First-principles data

We ran PBEsol on the (11-20) surface of In2NP [R3m] (7.6 Å film) and found that its electron affinity χ is 4.57 eV.
We ran PBEsol on the (010) surface of β-platinous iodide [P21/c] (8.5 Å film) and found that its electron affinity χ is 4.93 eV.
We ran PBEsol on the (010) surface of SnGeSi [Cm] (6.2 Å film, hydrogen-capped) and found that its electron affinity χ is 3.31 eV.
When the (010) surface of AlBN2 [Pmc21] (5.0 Å film) is calculated with r2SCAN, the electron affinity χ is 3.64 eV.
We ran PBEsol+D3(BJ) on the (11-20) surface of AsBrCd2 [P3m1] (4.4 Å film) and found that its electron affinity χ is 3.68 eV.
When an atomically thin sheet of Bi2SSeTe [R3m] (1 layer) is calculated with HSE06@PBE (remark: doubtful), the electron affinity χ is 4.38 eV.
We ran r2SCAN on the (001) surface of trirutile magnesium ditantalate (18.4 Å film) and found that its electron affinity χ is 4.62 eV.
When an atomically thin sheet of Mo3SSe2Te3 is calculated with HSE06@PBE (remark: doubtful), the electron affinity χ is 3.13 eV.
We ran HSE06@PBE on the (100) surface of monoclinic gallium sesquioxide (17.9 Å film) and found that its electron affinity χ is 4.41 eV. Measurements on the (100) surface of Ga2O3 (C2/m) find an electron affinity of 4 eV (single crystal, (100) face, photoemission spectroscopy).
When an atomically thin sheet of boron monophosphide [P63/mmc] (3 layers) is calculated with LDA, the electron affinity χ is 5.30 eV.
We ran HSE06 on an atomically thin sheet of silicon(IV) sulfide [P21/c] (3 layers) and found that its electron affinity χ is 2.99 eV.
We ran LDA on an atomically thin sheet of MoSeTe [P3m1] (2 layers) and found that its electron affinity χ is 3.83 eV.